Computed values

With DFT (r2SCAN), we obtain for alunite (KAl3(SO4)2(OH)6) a P-wave velocity of 6.93 km/s, a v_T of 4.33 km/s and a Debye characteristic temperature of 659 K.
With r2SCAN+rVV10, we obtain for yellow-phase CsPbI3 an energy of cohesion of 2.84 eV per atom.
With PBE0, we obtain for Ba2ZnSi2O7 (space group C2/c, no. 15) a theoretical band gap of 6.63 eV.
Experimentally, MoO2 (P21/c) has a volume of 10.96 Å³/atom (diffraction). Calculations on monoclinic MoO2 with vdW-DF-cx yield an average volume per atom of 10.9 A^3/atom.
Experimentally, Ga2S3 (Cc) has a band gap of 3.4 eV. Calculations on monoclinic Ga2S3 with AM05 yield a theoretical band gap of 1.85 eV.
In experiments on VAu2 (Cmcm), the volume is 15.93 Å³/atom (diffraction). Calculations on VAu2 (space group Cmcm, no. 63) with vdW-DF3-opt2 yield an average volume per atom of 16.3 A^3/atom.
In experiments on Cr2GeC (P63/mmc), the bulk modulus is 169 GPa (powder, synchrotron XRD in a diamond anvil cell to 48 GPa). Calculations on Cr2GeC MAX phase with BLYP yield an incompressibility of 153 GPa.
In the lab, Y3Ga5O12 (Ia-3d) shows a bulk modulus of 175 GPa (garnet, single crystal, from measured elastic constants, Brillouin scattering). Calculations on Y3Ga5O12 (space group Ia-3d) with DFT (PBE) yield an incompressibility of 154 GPa.
When BaTe (Fm-3m) is measured, the formation enthalpy is -269.6 kJ/mol. With DFT (PBE), we obtain for B1 BaTe a formation energy of -1.82 eV per atom.
In experiments on CdTe (F-43m), the refractive index is 2.67 (infrared). Calculations on zinc-blende CdTe (space group F-43m) with HSE06+D3 (remark: of the electrons alone, at long wavelengths) yield a refr. index of 2.65 and a birefringence δ of 0.000.
When NiCr2O4 (Fd-3m) is measured, the saturation moment per atom is 0.0471 μB (spinel). Calculations on NiCr2O4 (space group Fd-3m, no. 227) with DFT (PBEsol) yield a net magnetization of 0.14 μB per atom.
In experiments on Mo (Im-3m), the volume is 15.58 Å³/atom (diffraction). With revTPSS, we obtain for Mo (space group Im-3m, no. 229) an average volume per atom of 15.4 A^3/atom.